Task: estimate the PET-MAD-S 1.6 (machine-learned potential) result for tetragonal PtMgSrGe₂ [I4̄m2, #119] ((001)-plane biaxial strain: +2.25%).
Answer: cell volume per atom 21.0 A^3/atom

Q: What does PET-OMAD-S (machine-learned potential) give for cubic IrTaSi [F4̄3m, #216]?
A: The cell volume per atom is 17.1 A^3/atom.
As measured, IrTaSi (Pnma) has a volume of 14.64 Å³/atom (diffraction).

Q: What does MACE-MPA-0 (machine-learned potential) give for orthorhombic NiRu [Pmmn, #59]?
A: The cell volume per atom is 12.6 A^3/atom.

Q: What does HSE06 give for cubic InFe₂Nb [Fm3̄m, #225]?
A: The cell volume per atom is 14.0 A^3/atom.

Q: What does MACE-MPA-0 (machine-learned potential) give for hexagonal BeNaP [P6₃/mmc, #194]?
A: The cell volume per atom is 17.0 A^3/atom.

Task: estimate the PBEsol result for rhombohedral Y₄SrBa₂O₉ [R3, #146].
Answer: cell volume per atom 16.4 A^3/atom

Task: estimate the PET-OMAD-S (machine-learned potential) result for monoclinic PbMgSr₂Te₄ [P2/m, #10].
Answer: cell volume per atom 33.0 A^3/atom

Q: What does LDA give for tetragonal CaRbH₂F [P4/mmm, #123] (-0.8% axial strain in the [100] direction)?
A: The cell volume per atom is 16.4 A^3/atom.

Q: What does HSE06 give for TiTaGe [P4/nmm]?
A: The cell volume per atom is 16.1 A^3/atom.

Q: What does PET-OMat-S (machine-learned potential) give for kesterite CZTSe ((100)-plane biaxial strain: -0.5%)?
A: The cell volume per atom is 23.8 A^3/atom.
In the lab, unstrained Cu2ZnSnSe4 (I-42m) shows a volume of 22.93 Å³/atom (diffraction).

Q: What does PET-MAD-S 1.6 (machine-learned potential) give for AgAlSe2 [P-4m2]?
A: The cell volume per atom is 24.5 A^3/atom.
Experimentally, AgAlSe2 (I-42d) has a volume of 23.83 Å³/atom (diffraction).

Task: estimate the HISS result for In4SnGeS2 [I-4].
Answer: cell volume per atom 28.8 A^3/atom

Q: What does r²SCAN give for monoclinic In₆CdZn₂Y₃ [C2/m, #12] (+2% axial strain in the [010] direction)?
A: The cell volume per atom is 23.2 A^3/atom.

Q: What does HSE06+D3(BJ) give for ZnSe2C2O6F6 [R-3]?
A: The cell volume per atom is 14.3 A^3/atom.

Q: What does r²SCAN give for ZrHfZn4 [F-43m]?
A: The cell volume per atom is 16.3 A^3/atom.

Q: What does PET-OMAD-S (machine-learned potential) give for triclinic AgMo₄ [P1̄, #2]?
A: The cell volume per atom is 15.6 A^3/atom.

Q: What does WC give for monoclinic ScSbSe₃ [P2₁/m, #11]?
A: The cell volume per atom is 26.4 A^3/atom.

Q: What does mBEEF give for orthorhombic Mo₃Ti [Immm, #71]?
A: The cell volume per atom is 15.4 A^3/atom.

Task: estimate the OFR2 result for half-Heusler LiInGe [F-43m].
Answer: cell volume per atom 20.6 A^3/atom

Task: estimate the r²SCAN result for tetragonal ordered Mg₀.₇₅Zn₀.₂₅O [P4/mmm, #123] (-1.5% axial strain in the [100] direction).
Answer: cell volume per atom 9.3 A^3/atom

Task: estimate the r²SCANh result for monoclinic ordered Sn₀.₄Si₀.₆ [C2/m, #12].
Answer: cell volume per atom 25.2 A^3/atom

Task: estimate the r²SCAN+D3(BJ) result for rhombohedral ordered In₀.₇₅Ga₀.₂₅Se₀.₇₅S₀.₂₅ [R3m, #160] (at 2 GPa).
Answer: cell volume per atom 25.9 A^3/atom

Task: estimate the HSE06 result for rhombohedral TlAu₃Sc₄ [R3̄m, #166] (at 3 GPa).
Answer: cell volume per atom 19.8 A^3/atom

Task: estimate the PBEsol result for orthorhombic Sc₄NS₃ [Cmmm, #65].
Answer: cell volume per atom 15.6 A^3/atom

Task: estimate the PBEsol result for L12 Pt₃Fe [Pm3̄m, #221] (+3% axial strain in the [110] direction) (remark: not the ground state).
Answer: cell volume per atom 14.5 A^3/atom
In the lab, unstrained Pt3Fe (Pm-3m) shows a volume of 14.42 Å³/atom (diffraction).

Q: What does r²SCAN give for cubic GaAg₂Ce [Fm3̄m, #225]?
A: The cell volume per atom is 21.2 A^3/atom.

Task: estimate the PBEsol result for tetragonal zirconium monotelluride (ZrTe) [P4/nmm, #129].
Answer: cell volume per atom 23.9 A^3/atom
As measured, ZrTe (P-6m2) has a volume of 23.68 Å³/atom (diffraction).

Q: What does SevenNet-l3i5 (machine-learned potential) give for cubic AlGd₃C [Pm3̄m, #221]?
A: The cell volume per atom is 24.1 A^3/atom.

Q: What does PET-OMat-S (machine-learned potential) give for orthorhombic Rh₅Ge₃ [Cmmm, #65]?
A: The cell volume per atom is 14.4 A^3/atom.

Q: What does PBEsol give for hexagonal InScSe₂ [P6₃/mmc, #194] ((0001)-plane biaxial strain: +1%)?
A: The cell volume per atom is 24.4 A^3/atom.

Q: What does BEEF-vdW give for thortveitite (Sc2Si2O7) [C2/m]?
A: The cell volume per atom is 11.9 A^3/atom.
In experiments on it, the volume is 11.47 Å³/atom (diffraction).

Task: estimate the HISS+SOC result for rhombohedral ordered In₀.₆Ga₀.₄As₀.₂Sb₀.₈ [R3m, #160] (-0.75% axial strain in the [0001] direction).
Answer: cell volume per atom 30.4 A^3/atom